rocksalt LiBr, without spin polarization
functional: r2SCAN meta-GGA
volume: 20.6 Å³ per atom
observed: LiBr (Fm-3m): volume = 20.81 Å³/atom (diffraction)

tetragonal Mn4NiPt3 in P4/mmm
functional: DFT (PBE)
energy of formation: -0.39 eV per atom

KN3 in R-3m
functional: r2SCAN meta-GGA
volume: 20.4 Å³ per atom
observed: KN3 (I4/mcm): volume = 16.62 Å³/atom (diffraction)

KNaCaBr4 in Imma
functional: r2SCAN meta-GGA
volume: 36.5 Å³ per atom

monoclinic MnInO3 in Cc
functional: r2SCAN+U
energy of formation: -1.93 eV per atom

monoclinic Fe2OCl4 in C2/m
functional: r2SCAN+rVV10
largest atomic moment: 3.36 μB
magnetisation: 0.00 T
lead of parallel spins over the best other order: -308 meV per magnetic atom

Cs6Fe4O9 in C2
functional: r2SCAN+rVV10
volume: 20.4 Å³ per atom

rhombohedral CuMgScS3 in R3m
functional: r2SCAN+rVV10, quasi-harmonic to first order
mean linear thermal expansion at 300 K by r2SCAN: 13.3 10⁻⁶/K
mean linear thermal expansion from 300 to 1000 K by r2SCAN: 14.3 10⁻⁶/K
mean Grüneisen parameter at 300 K by r2SCAN: 1.60

cubic CrO(OH) in P213
functional: DFT (PBE)
energy of formation: -1.51 eV per atom
observed: Cr2O3(H2O) (phase not stated): formation enthalpy = -358 kcal/mol (298 K)

monoclinic LiInP2Se6 in C2
functional: vdW-DF-cx
net moment: 0.00 μB per atom

inverse spinel MgIn2S4 in Imma
functional: DFT (PBE)
energy of formation: -0.74 eV per atom

orthorhombic ScIrAs in Pnma
functional: r2SCAN meta-GGA
bulk modulus: 155 GPa

Li2CrO3 in Fddd
functional: r2SCAN+U
density: 3.78 g/cm³
energy above competing phases: 17 meV/atom

η2-CuAl in C2/m
functional: DFT (PBE)
energy of formation: -0.22 eV per atom
observed: formation enthalpy = -39.9 kJ/mol (η2)

tetragonal Cs4I3Cl in P4/mmm
functional: a learned potential, Reuss's bound at 300 K, on a structure that the potential relaxed and DFT didn't
Reuss bulk modulus at 300 K by a learned potential: 13.2 GPa

Mn3NiC in Pm-3m
functional: r2SCAN meta-GGA
density: 6.63 g/cm³
energy above competing phases: 133 meV/atom
cohesive energy: 4.42 eV/atom
states at Fermi level: 0.49 per eV per atom

hexagonal Cs4K12Ba in P-6m2
functional: r2SCAN meta-GGA
density: 1.25 g/cm³
cohesive energy: 0.81 eV/atom

cubic BaSrZrTiO6 in F-43m
functional: HSE06 hybrid DFT
calculated least direct gap: 3.95 eV
density: 5.76 g/cm³
energy above competing phases: 29 meV/atom

orthorhombic TlY2Cl7 in Cmmm
functional: HSE06 hybrid DFT
calculated band gap: 5.10 eV

TlF in R-3
functional: r2SCAN+rVV10
energy of formation: -1.77 eV per atom
observed: TlF (Pbcm): formation enthalpy = -77.1 kcal/mol, or -1.67 eV/atom

orthorhombic ZnCo2S4 in Pmn21
functional: r2SCAN+rVV10
volume: 19.1 Å³ per atom

tetragonal ZrNCl in P4/nmm
functional: HSE06 hybrid DFT
calculated least direct gap: 3.50 eV
observed: ZrNCl (R-3m): smallest direct gap = 3.4 eV (at an unstated temperature, by optical absorption)

monoclinic Li8Fe3N6 in C2/c
functional: r2SCAN meta-GGA
volume: 9.7 Å³ per atom

orthorhombic POF3 in Pnma
functional: r2SCAN+D4
volume: 15.6 Å³ per atom

AuScO2 in R-3m
functional: HSE06 hybrid DFT
calculated least direct gap: 2.95 eV

trigonal RbLa2F7 in P-3m1
functional: r2SCAN+rVV10
net moment: 0.00 μB per atom

cubic Mg3NiO4 in Pm-3m
functional: r2SCAN+rVV10
calculated least direct gap: 2.86 eV

orthorhombic PbS in Cmcm
functional: r2SCAN+rVV10
energy of formation: -0.65 eV per atom
observed: PbS (Fm-3m): formation enthalpy = -98.32 kJ/mol, or -0.5095 eV/atom (single crystal, 298.15 K)

tetragonal PdB2S4 in I4/m
functional: r2SCAN+rVV10
volume: 16.2 Å³ per atom

Ca3CSb in Pm-3m
functional: DFT (PBE)
energy of formation: -0.38 eV per atom

rhombohedral NiMn2F6 in R3
functional: r2SCAN+U
net moment: 0.89 μB per atom

Rb2CaH4 in I4/mmm, gap: HSE06, wavelength: 589, thickness: 500
functional: an independent-particle absorption spectrum (r2SCAN, shifted to HSE06's gap)
Abbe number: 20.6